First-principles data

CMoN4Nb4 (P3m1, no. 156); LAK; density of states within about 0.4 eV of the Fermi level: 0.155 states/eV per atom
Ni4InSn6 (I-42m), (001) surface, 4.7 Å film; HSE06; work function: 4.35 eV
Ta3MoGa2C2 (tantalum molybdenum gallium carbide) (P3m1, no. 156), (11-20) facet, 4.6 Å thick layer; HISS+SOC; work function: 3.88 eV
Y6AuSe5 (yttrium gold selenide) (C2/m, no. 12), (010) facet, 18.2 Å thick layer; SOGGA (remark: doubtful: it includes the strain energy of another functional's geometry); surface energy: 1.08 J/m²
YNi2Zn4 (I4/mmm); MS0 (remark: doubtful: it includes the strain energy of another functional's geometry); energy of formation: -0.29 eV per atom
MgPb4S4Se (C2/m, no. 12), (010) facet, 8.2 Å thick layer; HSE06; ionization potential: 5.16 eV
Zr3Ni (Cmcm), Zn substituting for Ni, 1 in 6; r²SCAN+rVV10; density of states within about 0.4 eV of the Fermi level: 1.053 states/eV per atom
intermetallic TaRh2Al, film with its surfaces parallel to the (110) planes, thickness of about 10 Å, with substitution of the outermost Al by Sn; PBEsol; work function: 4.51 eV
intermetallic MnNiCu2 (I4/mmm, no. 139), (100) facet, 3.5 Å thick layer; PBEsol; mean distance to the nearest neighbour: 2.413 Å; distance between the film's outermost nuclei: 2.142 Å; shortest distance between two atoms: 2.386 Å
Sc4C2SSe (P-6m2), (11-20) surface, 5.2 Å film; HSE06; ionization potential: 4.41 eV
intermetallic RuCo6Zn (P4/mmm, no. 123); SCAN+rVV10; density of states within about 0.4 eV of the Fermi level: 0.692 states/eV per atom; spin polarisation near the Fermi level: -21.95 %; largest spin moment on one atom: 1.871 μB
Ti3V2CN4 (I4mm), neutral V vacancy (next to 6 N), 50-atom cell; HSE03; density of states within about 0.4 eV of the Fermi level: 0.375 states/eV per atom
RhGaSe3 (rhodium gallium selenide), Zn-for-Ga substitution in a sheet, 1 out of 4; r²SCAN+D3(BJ) (remark: doubtful); work function: 5.74 eV
intermetallic Co2Pt3Cu (P4/mmm, no. 123); AM05; net moment: 0.80 μB per atom
LaMnO3 (R-3c); r²SCAN+rVV10 (remark: doubtful: it includes the strain energy of another functional's geometry); energy of formation: -3.09 eV per atom [experimental value: LaMnO3 (Pnma): formation enthalpy -2.954 eV/atom (298.15 K, experimental standard enthalpy)]
AlAuGa2Y3Zn2 (Amm2, no. 38); MACE-MPA-0 (machine-learned potential); energy of formation: -0.60 eV per atom